Compound, Space group, Case, Method, Remark, Calculated band gap [eV], experiment
Y2ScInN4, Cmmm, -2.4% biaxial strain in the (001) plane, HSE06, -, 1.82, -
tetragonal Pb₃GeSe₄, P4/mmm, on the lattice of Pb3SnSe4, r2SCAN+SOC, doubtful: the gap is so narrow that the bands may be crossed or inverted, 0.07, -
monoclinic ordered Cd₀.₅Hg₀.₅S, C2, -1.2% biaxial strain in the (010) plane, HSE12, -, 1.97, -
orthorhombic SrO₂, Cmcm, -, optB88-vdW, doubtful: it relaxed to a cell whose proportions differ from the given one's by over 8%, 2.36, -
monoclinic Zn₂PbSeS₃, Cm, -, GW (G0W0@PBEsol), -, 1.33, -
rhombohedral BeHgCd₂S₄, R3m, on the lattice of BeHgZn2S4, B3LYP, -, 2.32, -
rhombohedral CaPtAl₂, R3m, -, HSEsol, -, 0.00, -
hexagonal ordered Ti₂In₀.₅Al₀.₅C, P6̄m2, -, LDA, -, 0.00, -
kotulskite (PdTe), -, +1.2% uniaxial strain along [1-100], LDA, -, 0.00, "unstrained PdTe (P63/mmc): band gap 0 eV (a metal, no gap)"
trigonal W₃SSe₅, P3m1, -, HSE06, -, 0.00, -
tetragonal ordered Mg₀.₅Zn₀.₅Se, P4̄m2, at 2 GPa, HSE06, -, 3.03, -
BaBi2O4, C2/m, +1.2% biaxial strain in the (100) plane, PBEsol+D3(BJ), -, 2.58, -
Ge4Si, C2/m, -, HISS, -, 1.22, "Ge0.8Si0.2 (alloy, Fd-3m): band gap 0.86 eV (single crystal)"
BaN6, Fddd, -, optB88-vdW, -, 3.72, -
tetragonal CaAu₂AlS₄, I4̄2m, -, HSE06, -, 0.00, -
rhombohedral Mn₃Pt, R3̄m, -, LDA, -, 0.00, "Mn3Pt (cubic L1_2, Pm-3m): band gap 0 eV (metallic, no gap)"
WC-type NbN, -, -, OFR2, -, 0.00, "NbN (Fm-3m): band gap 0 eV (a metal, no gap)"
orthorhombic CsPSSe₂, Immm, +0.8% uniaxial strain along [100], HSE06, -, 2.43, -
orthorhombic PrInSe₂, Amm2, -, HSE06, doubtful, 0.31, -
orthorhombic ordered Al₀.₇₅Ga₀.₂₅P₀.₅As₀.₂₅Sb₀.₂₅, Pmm2, -, HSE06, -, 1.25, -
trigonal ordered TiSSe₀.₅Te₀.₅, P3m1, -, HSE06+D3(BJ), -, 0.00, -
hexagonal ordered Mo₀.₂₅W₀.₇₅Te₂, P6̄m2, -, rVV10, -, 0.88, -
tetragonal Rh₃Cu, P4/mmm, on the lattice of Ag3Cu, LDA, -, 0.00, -
RhPt2Sn, P4/mmm, +1.2% uniaxial strain along [110], HSE06, -, 0.00, -
zinc-blende AlN, -, -0.75% uniaxial strain along [111], PBEsol, -, 3.13, "unstrained AlN (zincblende, F-43m): band gap 5.4 eV (indirect)"
trigonal InAl₃As₃Bi, P3m1, -, B3LYP, -, 0.79, -
trigonal CsK₂ScP₂O₈, P3̄m1, -2.4% uniaxial strain along [11-20], HSEsol, -, 6.40, -
tetragonal K₃InBr₄, I4/mmm, +2.4% biaxial strain in the (001) plane, GW (G0W0@PBEsol), -, 4.02, -
cubic RhAsS, P2₁3, -, DD-RSH-CAM+SOC, -, 1.74, RhAsS (phase not stated): band gap 1.2 eV
NbPt3, Pm-3m, on the lattice of NbRh3, r2SCAN, -, 0.00, -
tetragonal ordered LiCl₀.₅Br₀.₅, P4̄m2, at 1 GPa, DD-r2SCANH, -, 8.51, -
Cd2Be2S3Se, R3m, -, DD-r2SCANH, -, 3.19, -